In experiments on Ba0.5Sr0.5Pb3 (alloy, P63/mmc), the Debye temperature is 127 K (calorimetric, low-temperature Cp/T against T^2 fit). Calculations on cubic BaSrPb$_6$ (space group Fm$\bar{3}$m) with PBE+D3(BJ) yield a shear sound speed (polycrystalline) of 1.553 km/s and a Debye temperature from elastic constants of 160.8 K.